First-principles data

- CaF2-type nickel disilicide: DFT (r2SCAN) volume 13.0 Å³/atom; vs lab value: volume 13.17 Å³/atom (diffraction)
- A-type yttrium oxide: DFT-PBE theoretical band gap 4.14 eV; vs lab value: Y2O3 (Ia-3): band gap 5.6 eV (approximate)
- orthorhombic CsCuS2 (Cmcm): DFT (LDA) volume 31.7 Å³/atom
- orthorhombic Au2ClBr (Amm2): DFT-PBE (remark: doubtful: it relaxed to a cell whose proportions differ from the given one's by over 8%) volume 23.9 Å³/atom
- orthorhombic InB5As6 (Amm2): DFT (r2SCAN) (remark: doubtful: it includes the strain energy of another functional's geometry) formation energy 0.48 eV/atom
- monoclinic CoPt2NiSi4 (Pm), P = 1.5 GPa: DFT (r2SCAN) longest distance from Ni to its first shell of neighbours 2.846 Å, change in volume -0.744 %
- monoclinic Ge2Bi2SeTe4 (Cm), (001) in-plane biaxial strain of +2%: DFT-PBEsol theoretical smallest direct gap 0.250 eV
- rhombohedral yttrium orthoaluminate (R-3c), [0001] axis strained uniaxially by -3.6%: PET-OMat-S (machine-learned potential) energy relative to the unstrained cell 14.23 meV/atom, uniaxial stress, positive in tension -12.58 GPa
- cubic LiSrTiH6 (F-43m): DFT (r2SCAN) largest spin moment on one atom 0.792 μB
- monoclinic Pb2SeTe (C2/m), P2/m atomic arrangement with 50% mixed pairs: DFT-PBE volume 32.4 Å³/atom
- rhombohedral Co2InAsO6 (R3): DFT (r2SCAN) largest spin moment on one atom 2.640 μB
- HfSe2 (P42/nmc), at 1 GPa: DFT-PBE lattice constant a 4.594 Å, lattice constant c 6.718 Å, density 7.882 g/cm³, mean distance to the nearest neighbour 2.667 Å, shortest distance from Hf to its first shell of neighbours 2.667 Å, longest distance from Hf to its first shell of neighbours 2.667 Å; vs lab value: HfSe2 (P-3m1) at ambient pressure: density 7.46 g/cm³
- trigonal Al4Se3S (P3m1): PBE+D3(BJ) (remark: without LO-TO splitting) highest zone-center phonon frequency 470 cm-1
- Fe2AlB2 (Cmmm): MS2 net magnetic moment 0.58 μB/atom; vs lab value: saturation moment per atom 0.5 μB (orthorhombic AlFe2B2 type, powder, SQUID magnetometry)
- AlBSb2, 2D sheet: PET-OMat-S (machine-learned potential) mean in-plane Young's modulus of the sheet 48.10 N/m
- rhombohedral SrHfO2F2 (R3m): WC formation energy -3.73 eV/atom